* iron (Fe) (R-3m), (0001) face, slab thickness = 7.7 Å: r²SCAN+SOC DOS within ~0.2 eV of EF 1.232 states/eV per atom, largest local spin magnetic moment μ_spin 2.748 Bohr magnetons, maximum absolute site-resolved orbital moment m_orb 0.049 Bohr magnetons
* CaSrCl4 (Cmmm): PBEsol calculated VBM–CBM gap 5.26 eV
* wolframite-type scandium niobate (P2/c), Au at the Sc position, 1/4 substitution: PBEsol (remark: doubtful: the cell isn't fully relaxed) substitution energy E_sub 10.78 eV
* MnCuYGe2 (I-4m2), neutral Ge-on-Cu antisite, 25 atoms per supercell: r2SCAN DOS within ~0.4 eV of EF 0.349 states/eV per atom, near-EF spin polarization -26.18 %, net spin magnetic moment per cell 17.52 Bohr magnetons, largest local spin magnetic moment μ_spin 3.580 Bohr magnetons
* AuCu4 (Immm), (010) surface, 7.1 Å film: LDA (remark: doubtful: it includes the strain energy of another functional's geometry) surface energy γ 1.75 J/m2; vs expt.: Cu0.8Au0.2 (alloy): mean surface energy = 1.16 J/m² (1123 K)
* MnIrBa2O6 (Fm-3m), neutral Mn vacancy, relative to the pure elements, supercell of 40 atoms: PBEsol (remark: doubtful: the cells may be in different spin or electronic states, so their differences needn't come from the stated change) formation energy 4.01 eV
* GaZnNO (Pmc2_1), (010) face, slab thickness = 5.6 Å: HSE12s calculated minimum direct energy gap 3.372 eV
* TiNbSi4 (C2/m): PBEsol DOS within ~0.4 eV of EF 0.419 states/eV per atom
* IrLi4O4 (I4/m): HSE06 (remark: not the ground state; doubtful: two programs disagree under PBEsol) magnetic moment 0.33 μB per atom
* Ag2SrSbAs (P4/nmm), (100) face, slab thickness = 4.6 Å: HISS calculated VBM–CBM gap 0.00 eV
* Mo4V3 (I4/mmm): r2SCAN lattice parameter a 3.072 angstrom, length of lattice vector c 21.50 angstrom, crystallographic density Dx 8.786 g/cm³, nearest-neighbor distance averaged over all atoms 2.655 angstrom, minimum nearest-neighbour distance 2.646 angstrom
* corundum-type indium oxide, Ir at the In position, 1/12 substitution: M05-2X calculated energy gap between occupied and unoccupied states 4.759 eV, net spin magnetic moment per cell 0.000 Bohr magnetons, largest local spin magnetic moment μ_spin 0.000 Bohr magnetons
* Cd8SSeTe6 (R3m), neutral Cd interstitial, 48-atom cell, from the pure elements: PBEsol formation energy 1.54 eV
* NiScP (Pnma), (010) face, slab thickness = 3.7 Å: PBEsol DOS within ~0.2 eV of EF 0.717 states/eV per atom
* CaSrO2 (P4/mmm), (110) face, slab thickness = 7.4 Å: PBEsol ionization potential 3.68 eV
* BeRb4P2 (R-3m), (11-20) face, slab thickness = 8.6 Å: PBEsol surface energy γ 0.32 J/m2
* SnGeSi10 (P3m1), C at the Si position (site 9 of 10), 1/40 substitution: LDA calculated energy gap between occupied and unoccupied states 0.000 eV
* AlCoMo3Nb3 (R3): r2SCAN lattice parameter a 7.098 angstrom, length of lattice vector c 8.697 angstrom
* Ti2HfSiO8 (Cmm2), neutral Ti-on-Hf antisite, relative to the pure elements, supercell of 48 atoms: r2SCAN formation energy 1.02 eV
* Hf4C3N, (110) surface slab, around 11 Å thick, {100} surface in the parent cubic setting, substitutional Ge on the outermost C sites: HSE06 calculated VBM–CBM gap 0.00 eV
* Pb3TiO5 (P21), Al substituting for Pb (site 2 of 3), 1 in 12: HSE06 calculated widest band gap in the vicinity of the Fermi level 1.614 eV, calculated energy gap between occupied and unoccupied states 1.138 eV, net spin magnetic moment per cell 1 Bohr magnetons
* wurtzite gallium phosphide (P6_3mc): B3LYP calculated VBM–CBM gap 2.59 eV; vs expt.: GaP (P63mc): band gap = 2.19 eV (nanostructure, film, 10 K, photoluminescence excitation)
* Rh3Ta2 (Fdd2): r2SCAN V/N 15.4 Å^3/atom
* orthorhombic SiS2 (Ibam), Br substituting for S, 1 in 32: HSE06+D3 lattice parameter a 5.553 angstrom, lattice parameter b 10.16 angstrom, length of lattice vector c 5.559 angstrom, average distance from the dopant site to its 2 nearest neighbors 2.495 angstrom, relative change in volume per atom 0.778 %
* Cu3AsS4 (Pmn2_1), In at the Cu position (site 2 of 2), 1/12 substitution: PBEsol DOS within ~0.4 eV of EF 0.365 states/eV per atom
* Sb8Te3 (C2/m), S at the Te position (6-fold site), 1/9 substitution: LDA (remark: doubtful: it includes the strain energy of another functional's geometry) substitution energy E_sub -0.34 eV
* LaSr2Te3 (P-3m1), (11-20) face, slab thickness = 9.2 Å: vdW-DF calculated VBM–CBM gap 0.00 eV
* Y4PtIn3, (110) film, about 10 Å thick (on the ordered crystal's own axes), with La for the outermost Y: PBEsol vacuum work function 2.85 eV
* Pt4Rh3Ru2 (C2/m), (100) face, slab thickness = 5.5 Å: r2SCAN vacuum work function 4.97 eV
* BaI2O6 (C2/c), Cl at the O position (site 3 of 3), 1/24 substitution: HSE06 substitution energy E_sub 1.89 eV
* ScPbIO6 (P312), neutral I interstitial, 27-atom cell: SOGGA net spin magnetic moment per cell 1 Bohr magnetons, largest local spin magnetic moment μ_spin 0.209 Bohr magnetons
* TiTaRuAl5 (P4/mmm): PBEsol+SOC V/N 15.1 Å^3/atom